formula	symmetry	system	method	theoretical VBM–CBM gap [eV]	lab value
SeSn	I4/m	external pressure of 1 GPa	MS2	0.80	SeSn (orthorhombic layered (GeS type), Pnma) at ambient pressure: band gap 0.8 eV (single crystal, 300 K, optical reflectance)
VSnSe3Te	Cm	on the lattice of VPtSe3Te	PBEsol+DMFT	0.00	-
Ni3N	P6322	+0.5% uniaxial strain along [1-100]	HSE06	0.00	-
AsS₂	P6₃/mmc	-	HSE12s	0.00	-
B₂Co₂Y	I4/mmm	keeping the YCo₂P₂ lattice	HSE12s	0.00	-
FeCuGe	Cmcm	on the lattice of FeCuSi	PBEsol+DMFT	0.00	-
GeOZn₃	Pm3̄m	-	r²SCAN	0.00	-
ordered In₀.₇₅Al₀.₂₅P₀.₅Sb₀.₅	Pm	-	MS1	0.00	-